DFT results

Compound & Space group & Case & Functional & Remark & Effective mass of electrons [m₀] & expt. \\
\hline
brookite TiO2 & Pbca & +1.8% shear strain between [001] and [100] & r2SCAN meta-GGA & - & 1.36 & unstrained TiO2 (anatase, I41/amd): electron mass = 1 m_e (smallest effective mass, slightly oxygen-deficient) \\
C$_{12}$H$_6$S$_6$ & C2/c & - & r2SCAN+D3(BJ)-ATM+SOC & - & 2.13 & - \\
ZnAuAgSiS$_4$ & I$\bar{4}$ & (001) in-plane biaxial strain of +1% & GLLB-SC & - & 0.20 & - \\
hexagonal zinc telluride & P6$_3$mc & uniaxially strained by +2% along [11$\bar{2}$0], zero transverse strain & GLLB-SC & - & 0.09 & unstrained ZnTe (cubic, F-43m): electron mass = 0.122 m_e \\
KAg2TlSe2 & P-3m1 & - & GAM & doubtful: the gap is so narrow that the bands may be inverted & 0.05 & - \\
ordered Ge$_{0.5}$Si$_{0.5}$O$_2$ & Fdd2 & under uniaxial strain of +3% in the [001] direction & vdW-DF-cx & - & 0.56 & - \\
SrCu2O2 & I41/amd & -1% biaxial strain in the (001) plane & DFT (PBEsol) & - & 0.29 & - \\
HgCd$_5$STe$_5$ & Pmm2 & - & DFT (PBEsol) & - & 0.04 & - \\
C$_7$H$_8$N$_4$Te & P2$_1$ & - & HISS & doubtful: the k-points may have missed a band edge, or a crossing of bands & 4.95 & - \\
TiSi2O6 & C2 & +5.4% shear strain between [001] and [010] & DFT (PBEsol) & doubtful & 6.09 & - \\
Sc$_2$Ba$_2$O$_5$ & P4/mmm & - & HSE06 hybrid DFT & - & 0.72 & - \\
Ba6HfZr3O14 & Amm2 & - & DFT (PBEsol) & - & 0.52 & - \\
NbOI2 & C2/m & - & SCAN+rVV10 & doubtful & 0.94 & - \\
Rb$_2$TeCl$_4$Br$_2$ & I4/mmm & under uniaxial strain of +0.8% in the [110] direction & HSE06 hybrid DFT & - & 0.56 & - \\
TiCd$_6$O$_8$ & Fm$\bar{3}$m & - & DFT (PBEsol) & doubtful: the gap is so narrow that the bands may be inverted & 0.20 & - \\
bismuth(III) sulfide & Pccn & (001) in-plane biaxial strain of +2.4% & r2SCAN meta-GGA & - & 0.37 & Bi2S3 (Pnma): electron mass = 0.76 m_e (polycrystal, 3.4e+19 carriers per cm³, 295 K) \\